Calculated properties

tetragonal FeZn₂ [I4/mmm], double counting: fixed, bands: r2scan, kelvin: 600
functional: r2SCAN+DMFT at 600 K with a fixed double counting
paramagnetic-state electron thermal conductivity at 600 K from dynamical mean-field theory: 12.5 W/mK

orthorhombic BaSrMgAs₂ [Cmc2₁]
functional: r2SCAN+rVV10
volume: 30 Å^3/atom

monoclinic Mg₂Ge₃O₈ [C2/m], temperature: 300
functional: Boltzmann equation in the hybrid HSE06
mean phonon thermal conductivity at 300 K from Boltzmann transport with the HSE06 hybrid functional: 18.74 W/mK
lattice thermal conductivity along the least conductive direction at 300 K (BTE, HSE06): 14.09 W/mK
ratio of κ_L along the most conductive direction to that along the least conductive at 300 K (Boltzmann transport, HSE06): 1.71
phonon ⟨Γ/ω⟩ at 300 K (HSE06, BTE): 1.44 %
coherence (tunnelling) conductivity normalised to total κ_L at 300 K (HSE06 + BTE): 2.63 %

tetragonal MgCd₂ZnTe₄ [I4̄], gap: HSE06, wavelength: 633, pitch: 285, height: 316
functional: an index that was given by hand
remark: with an index that was given by hand
efficiency η of a metalens zone (λ = 633 nm): 69.1 %
thin-film refractive index (n) at λ = 633 nm: 2.70
k_film(633 nm): 0.00

CuGa3As2Se2 [P-4m2]
functional: Boltzmann equation in r2SCAN+rVV10
fraction of the phonon thermal conductivity carried by interband tunneling at 300 K (r2SCAN BTE): 0.99 %
ratio of largest to smallest principal lattice thermal conductivity at 300 K from the phonon Boltzmann equation at the r²SCAN level: 1.54
lowest directional κ_L at 300 K (r2SCAN, phonon BTE): 8.46 W/mK
mean relative phonon linewidth at 300 K (BTE, r2SCAN): 1.27 %
average lattice thermal conductivity at 300 K from the Boltzmann transport equation with r2SCAN: 11.50 W/mK

orthorhombic PmHg₂Te [Cmcm]
functional: r2SCAN+rVV10
remark: 4f moments left out
net spin moment: 0.0 Bohr magnetons per atom

triclinic CuZn₂V₂O₈ [P1̄]
functional: r2SCAN+U
K_0: 83 GPa

triclinic CuHgMn₂O₆ [P1]
functional: r2SCAN+U
elastic shear modulus: 37 GPa
Young's modulus E: 103 GPa

Ca2Ge3O8 [C2/m]
functional: r2SCAN+rVV10
maximum directional lattice thermal conductivity at 300 K from the Boltzmann transport equation with r2SCAN: 11.37 W/mK

ErRhIn [P-62m], (11-20) surface
functional: r²SCAN
specific surface energy: 1.4 J/m2

tetragonal W₃B₂ [P4/mbm], (301)-oriented surface
functional: r²SCAN
specific surface energy: 3.1 J/m2

monoclinic Sc₂SnTe₄ [C2/m], wavelength: 193
functional: HSE06 with independent particles, at long wavelengths
n(0) (HSE06, IPA): 3.34
long-wavelength birefringence in the independent-particle approximation with HSE06 bands: 0.087

hexagonal Pd₂BiTe [P6̄m2]
functional: r2SCAN+rVV10
elastic shear modulus: 28 GPa
Young's modulus E: 77 GPa

orthorhombic SrYCu₁₀ [Pmmm]
functional: r²SCAN
density ρ: 7.45 g/cm3
decomposition energy (negative if stable): 2 meV atom⁻¹
cohesive energy per atom: 3.86 eV per atom
electronic density of states at the Fermi level N(E_F): 0.46 per eV per atom

rhombohedral Sc₂ZrC₂ [R3̄m]
functional: r²SCAN
net spin moment: 0.0 Bohr magnetons per atom

tetragonal Ti₂NbBi [P4/mmm], (001)-oriented surface
functional: r²SCAN
workfunction: 4.7 eV

tetragonal Ag₂HgSnTe₄ [I4̄2m]
functional: r2SCAN+rVV10
volume: 33 Å^3/atom

rhombohedral Mg₃MnNi₈ [R3m]
functional: r²SCAN
enthalpy of formation: -0.2 eV per atom

orthorhombic Mg₂CdSeS₂ [Cmc2₁]
functional: r2SCAN+rVV10, quasi-harmonic to first order
r²SCAN mean coefficient of linear thermal expansion (CLTE) between 300 and 1000 K: 5.6 ×10⁻⁶ K⁻¹
(∂P/∂T)_V at 300 K (r2SCAN): 0.81 MPa/K
mode-averaged Grüneisen parameter at 300 K calculated with the r²SCAN functional: 0.53
r2SCAN-calculated average linear thermal expansivity at T = 300 K: 4.7 ×10⁻⁶ K⁻¹

orthorhombic Cu₂HgSiTe₂Se₂ [Fmm2], temperature: 300, mass of: Hg, mass: 65.0
functional: Boltzmann equation in the hybrid HSE06, with Hg's mass set to 65
wave-like tunneling fraction of κ_L at 300 K from the HSE06 Boltzmann transport equation with one element's atomic mass altered: 9.54 %
four-phonon scattering fraction for heat-carrying phonons at 300 K (BTE, HSE06, one element's mass changed): 30.6 %
phonon mean free path at 50% cumulative lattice thermal conductivity at 300 K (BTE, HSE06, one element's mass changed): 40.1 nm
κ_lat(300 K) along the a axis from the BTE with HSE06 force constants and mass substitution on one element: 1.51 W/mK
κ_L along b at 300 K (BTE, HSE06, one element's mass modified): 1.27 W/mK
κ_lat,c (300 K, BTE, HSE06, mass substitution on one element): 1.23 W/mK

hexagonal Sr₃(BO₃)P [P6₃/mmc]
functional: r²SCAN
elastic shear modulus: 41 GPa
Young's modulus E: 101 GPa

β-PbO
functional: HSE06+D3
volume: 18 Å^3/atom
lab value: volume = 19.08 Å³/atom (diffraction)

LiSrN [P42/mmc]
functional: rev-vdW-DF2
density ρ: 3.35 g/cm3
decomposition energy (negative if stable): -22 meV atom⁻¹

orthorhombic NiPt₃O₆ [Cmmm]
functional: r2SCAN+U
density ρ: 11.01 g/cm3
decomposition energy (negative if stable): -21 meV atom⁻¹

tetragonal LiSbS [P4/nmm]
functional: HSE06+D3
volume: 21 Å^3/atom

tetragonal ordered ZnTe₀.₈S₀.₂ [I4̄]
functional: r2SCAN+rVV10
volume: 26 Å^3/atom

cubic Ti₂ReHg [Fm3̄m]
functional: r2SCAN+rVV10
enthalpy of formation: -0.2 eV per atom

BiRuO4 [C2/c]
functional: r²SCAN
enthalpy of formation: -1.2 eV per atom

orthorhombic Mo₃Al₂Si₄ [C222]
functional: r²SCAN
elastic shear modulus: 146 GPa
Young's modulus E: 352 GPa

monoclinic Cd₂ZnS₃ [Cc], (101)-oriented surface
functional: r2SCAN+rVV10
specific surface energy: 0.6 J/m2

tetragonal W₂Si [I4/mcm], (312)-oriented surface
functional: r2SCAN+rVV10
specific surface energy: 3.0 J/m2

hexagonal InGaO₃ [P6₃/mmc]
functional: r²SCAN
BTE-calculated LTC along the a axis at 300 K using r2SCAN: 24.06 W/mK
lattice thermal conductivity along the b axis at 300 K (BTE, r2SCAN): 24.06 W/mK
c-axis lattice thermal conductivity at 300 K from the Boltzmann transport equation with r2SCAN: 22.06 W/mK
phonon MFP at 50% of cumulative κ_L at 300 K from the Boltzmann transport equation with r2SCAN: 108.5 nm
direction-averaged phonon thermal conductivity of the isotopically pure crystal at 300 K from the Boltzmann transport equation with r2SCAN: 23.50 W/mK
fractional four-phonon contribution to the inverse lifetime of heat-carrying phonons at 300 K from Boltzmann transport theory at the r2SCAN level: 3.4 %